Computed values

According to r²SCAN+D3(BJ), a sheet of monoclinic Zr3S2Se4 (space group C2/m) (2 monolayers) has an orientationally averaged effective hole mass (harmonic average) of 0.213 mₑ. At the rev-vdW-DF2 level, TaIrRh (space group P63/mmc) shows a DOS within ~0.4 eV of E_F of 0.652 states/eV per atom. According to r2SCAN, orthorhombic In2GaP2Sb (space group Imm2) has an average electron effective mass of 0.06 mₑ. According to rev-vdW-DF2, the tetragonal HfAgGe2(100) surface (space group P4/nmm) (3.8 Å thick film) (remark: doubtful: it includes the strain energy of another functional's geometry) has an E_surf of 1.47 J m⁻². According to r²SCAN+rVV10, the Sb_V defect (next to 1 S and 5 Se) in monoclinic Mo2V2S5Se3 (space group Pm) (1 out of 4) (remark: doubtful) has a net spin magnetic moment per cell of 1.517 μ_B. According to PBEsol, the (010) surface of Ta5Sn (space group Cmmm) (13.7 Å film) has an E_surf of 3.18 J m⁻². At the PBEsol level, Si (space group Ia-3) shows a cell parameter a of 6.607 Å. Experimentally, it has a = 6.636 Å (Si-III (BC8), metastable, recovered to ambient pressure). According to r²SCAN+rVV10, the P_S defect (site 4 of 4) in monoclinic Zr2CoS4 (space group Cm) (P doping level: 25%) has a DOS within ~0.4 eV of E_F of 0.238 states/eV per atom, a degree of spin polarisation around E_F of -45.16 %, a net spin magnetic moment per cell of 2.026 μ_B and a maximum atom-resolved spin moment of 1.885 μ_B. At the PBEsol level, tetragonal NiIn3AuAg (space group I4/mmm) shows a heat of formation of -0.02 eV per atom. According to HSE06, tetragonal CZTS (space group I-42m) has a calculated largest E_g near the Fermi energy of 1.198 eV and a calculated HOMO-LUMO energy gap ΔE_HL of 1.198 eV. At the HSE06 level, the B_Si defect in orthorhombic magnesium orthosilicate (space group Cmc21) (1 out of 6) shows a calculated largest E_g near the Fermi energy of 3.767 eV, a calculated HOMO-LUMO energy gap ΔE_HL of 2.636 eV, a net spin magnetic moment per cell of 1 μ_B and a maximum atom-resolved spin moment of 0.633 μ_B. In experiments on undoped Mg2SiO4 (Pnma), the optical gap is 8.4 eV (optical absorption and reflectivity). According to r2SCAN, the monoclinic HfVO4(100) surface (space group C2/m) (6.0 Å thick film) has an electron affinity (EA) of 4.44 eV. At the PET-MAD-S 1.6 (machine-learned potential) level, tetragonal LaCuZnGa2 (space group I-4m2) shows a wavenumber of the lowest-lying optical phonon at the Brillouin zone centre (negative if imaginary) of 41.16 cm⁻¹. According to N12, monoclinic HgZnSSe (space group Cm) has a heat of formation of -0.38 eV per atom. At the PBEsol level, the Cd_Ag defect in tetragonal Ba4AgIn (space group P4/mmm) (1 out of 4) shows a DOS within ~0.4 eV of E_F of 1.007 states/eV per atom. According to optPBE-vdW, the Vac_Ge^{0} defect (site 1 of 2) in orthorhombic ordered Sn0.25Si0.25Ge0.5 (space group Pmc21) (32-atom supercell) (remark: doubtful) has a net spin magnetic moment per cell of 0.472 μ_B and a maximum atom-resolved spin moment of 0.095 μ_B. At the PBEsol level, the Vac_Hg^{0} defect in beta-mercury (space group I4/mmm) (32-atom supercell) shows an average displacement of first-nearest-neighbor atoms away from the defect site of -0.072 Å and a displacement d_max of the most displaced host atom of 0.149 Å. At the HSE06 level, the Zn_Au^{0} defect in trigonal Ca2Au3Zn6 (space group P31m) (33-atom cell, μ_i = μ_i(pure element)) (remark: doubtful: it includes the strain energy of another functional's geometry) shows an E_form of 0.86 eV. According to r2SCAN, the tetragonal PdNiP(100) surface (space group P4/nmm) (7.1 Å thick film) has an E_surf of 1.01 J m⁻². At the r2SCAN level, Zr2O (space group Pnnm) shows a cell parameter a of 5.166 Å, a b of 5.738 Å, a unit-cell edge length c of 3.215 Å, a ρ_calc of 6.915 g/cm³, a mean distance to the closest neighbouring atom of 2.289 Å and a smallest interatomic separation of 2.289 Å. According to HSEsol, the Ti_Sc defect (site 2 of 2) in monoclinic Sc6AsS5 (space group C2/m) (Ti doping level: 16.7%) has a DOS within ~0.4 eV of E_F of 0.293 states/eV per atom. According to MACE-MPA-0 (machine-learned potential), orthorhombic HfTa4Ti3Si4 (space group Amm2) has a shear modulus (VRH average) of 95.82 GPa, an E_VRH of 244.1 GPa, a highest zone-center phonon frequency of the computed cell of 343.4 cm⁻¹, a formation energy referenced to the P4/mbm phases of TaTiSi and HfTaSi of 9.146 meV per atom, a polycrystalline Poisson's ratio ν (Hill average) of 0.274 and a polycrystalline longitudinal sound velocity of 5.585 km s⁻¹. At the r²SCAN+D3(BJ) level, the Te_Se defect in rhombohedral Sb3Se2 (space group R-3m) (1 out of 14) shows a DOS within ~0.4 eV of E_F of 0.480 states/eV per atom. According to LDA, the Ca_i^{0} defect in trigonal BaCaCu2Si2 (space group P-3m1) (24-atom cell, μ_i = μ_i(pure element)) (remark: doubtful: it includes the strain energy of another functional's geometry) has an E_form of 1.65 eV. At the rVV10 level, monoclinic PdNb2Se6 (space group C2/m) shows a DOS within ~0.4 eV of E_F of 0.250 states/eV per atom. At the v2-sregTM level, the O_i^{0} defect in tetragonal Sr2Pd3InGe4 (space group P-4m2) (30-atom supercell) shows a DOS within ~0.4 eV of E_F of 0.401 states/eV per atom. At the HSE06 level, the (010) surface of Cd2P3I (space group C2/c) (13.9 Å film) shows an E_surf of 0.76 J m⁻². According to DD-r²SCANH, the As_S defect (2-fold site) in monoclinic NaH2S2O4 (space group C2) (1 out of 8) (remark: doubtful) has a calculated largest E_g near the Fermi energy of 4.700 eV. At the r2SCAN level, the Sb_Ti defect in tetragonal Ti2Rh (space group I4/mmm) (Sb doping level: 10%) shows a DOS within ~0.4 eV of E_F of 0.630 states/eV per atom. According to HSE06, the Ag_Nb defect in Cr3Si-type triniobium aluminide (1 out of 24) has a DOS within ~0.4 eV of E_F of 0.742 states/eV per atom. According to HSE06, the Y_Al^{0} defect in trigonal Y3CuGa2Al3 (space group P31m) (27-atom supercell) has a DOS within ~0.4 eV of E_F of 0.362 states/eV per atom. At the r2SCAN level, the (110) surface of ZrTiPd2 (space group P4/mmm) (8.7 Å film) shows an E_surf of 1.62 J m⁻².